Task: estimate the PBEsol result for CeCu2Ge2 in No. 139.
Answer: ρ 8.103 g/cm^3, mean NN distance 2.565 angstrom, unit cell dimension a 4.108 angstrom, c-axis lattice parameter 10.02 angstrom and mean distance d_avg of the 4 nearest atoms from the Cu site 2.417 angstrom
Measurements on CeCu2Ge2 (I4/mmm) find a = 4.143, c = 10.156 Å (1.5 K, neutron powder diffraction).

Task: estimate the PBEsol result for Sr2Mn2ZnSb3 in I4mm.
Answer: ρ 5.835 g/cm^3, mean NN distance 2.863 angstrom, unit cell dimension a 4.318 angstrom, c-axis lattice parameter 21.85 angstrom and average distance from the Sb site to its first coordination shell 3.122 angstrom

Task: estimate the PBEsol result for KAgB2H8 in No. 156.
Answer: ρ 1.908 g/cm^3, mean NN distance 1.393 angstrom, unit cell dimension a 4.430 angstrom, c-axis lattice parameter 9.046 angstrom and mean distance d_avg of the 7 nearest atoms from the K site 2.494 angstrom

Q: What does rev-vdW-DF2 give for Sn4SSeTe6 in P3m1?
A: The ρ is 6.324 g/cm^3, the mean NN distance is 2.994 angstrom, the unit cell dimension a is 4.080 angstrom, the c-axis lattice parameter is 24.61 angstrom and the mean distance d_avg of the 6 nearest atoms from the Sn site is 3.027 angstrom.